| formula | symmetry | theory | remark | total magnetic moment per atom [μB/atom] | measured |
|---|---|---|---|---|---|
| VSeTe | P3m1 | rVV10 | - | 0.37 | - |
| Mn2SnTe4 | Cmmm | LDA | not the ground state | 0.00 | - |
| rhombohedral La2MnNiO6 | R-3 | r2SCAN | - | 0.50 | La2MnNiO6 (P21/c): net moment 0.495 μB/atom (roughly, at 5 K, from the saturation magnetisation, on a polycrystal) |
| Fe2Rh | Fd-3m | PBEsol+SOC | - | 1.43 | - |